Simulation summary

[PET-OMat-S (machine-learned potential)] Cr3V2 (I4/mmm), -1% (001) biaxial strain: atomic volume = 12.0 Å³ per atom
[GGA-PBEsol] enargite-type copper selenophosphate, [100] axis strained uniaxially by +1%: atomic volume = 20.1 Å³ per atom [experimental value: unstrained Cu3PSe4 (Pmn21): volume = 20.39 Å³/atom (diffraction)]
[r2SCAN+D3(BJ)] 1T-zirconium(IV) telluride, [11-20] axis strained uniaxially by -2%: atomic volume = 30.3 Å³ per atom
[HSE] SnCo3Y3 (Cmcm) (remark: doubtful: the cell isn't fully relaxed): atomic volume = 21.9 Å³ per atom
[vdW-DF2] tungsten(IV) oxide (Fm-3m): atomic volume = 10.8 Å³ per atom [experimental value: WO2 (P21/c): volume = 11.09 Å³/atom (diffraction)]
[GGA-PBEsol] AgNiSn (F-43m): atomic volume = 17.8 Å³ per atom
[r²SCAN] PtAl2Fe9 (P-3m1): atomic volume = 12.6 Å³ per atom
[r²SCAN] FeHf3 (Cmcm), +3% (001) biaxial strain: atomic volume = 19.5 Å³ per atom
[PET-MAD-S 1.6+D3(BJ) (machine-learned potential)] C20H20S2 (P-1), at 2 GPa: atomic volume = 8.3 Å³ per atom [experimental value: C20H20S2 (P-1) at ambient pressure: volume = 10.03 Å³/atom (300 K, diffraction)]
[GGA-PBEsol] Al4Zr5 (P6_3/mcm): atomic volume = 19.3 Å³ per atom
[r²SCAN] Sn6AuCu (R-3): atomic volume = 24.4 Å³ per atom
[HSE] zincblende Si0.5Ge0.5, [001] axis strained uniaxially by -2.4%: atomic volume = 21.1 Å³ per atom
[r²SCAN] InB2NAs2 (P3m1): atomic volume = 14.2 Å³ per atom
[mBEEF] Pb2Sn4STe5 (P3m1), [11-20] axis strained uniaxially by -3%: atomic volume = 31.7 Å³ per atom
[MACE-MPA-0 (machine-learned potential)] ordered Mg0.4Zn0.6S (Imm2): atomic volume = 21.4 Å³ per atom
[TM] SnInSb (P6_3mc): atomic volume = 28.2 Å³ per atom
[SevenNet-0 (machine-learned potential)] Mn4VTi (P-3m1): atomic volume = 12.1 Å³ per atom
[rev-vdW-DF2] Ta2PtS4Se2 (C2/m): atomic volume = 20.2 Å³ per atom
[GGA-PBEsol] vanadium digermanide (P6_222), +3.6% (11-20) biaxial strain: atomic volume = 15.1 Å³ per atom
[r²SCAN] BiLaO4 (C2/c), [010] axis strained uniaxially by +1%: atomic volume = 14.9 Å³ per atom
[GGA-PBEsol] AlInCu2O4 (P2/m), +0.5% (100) biaxial strain: atomic volume = 11.8 Å³ per atom
[GGA-PBEsol] BaCaMnO4 (I4mm), +1.5% uniaxial strain along [001]: atomic volume = 13.0 Å³ per atom
[GGA-PBEsol] Fe6ZnSi (R-3m): atomic volume = 11.0 Å³ per atom
[optB88-vdW] Ti2W2S3Te5 (P3m1): atomic volume = 24.2 Å³ per atom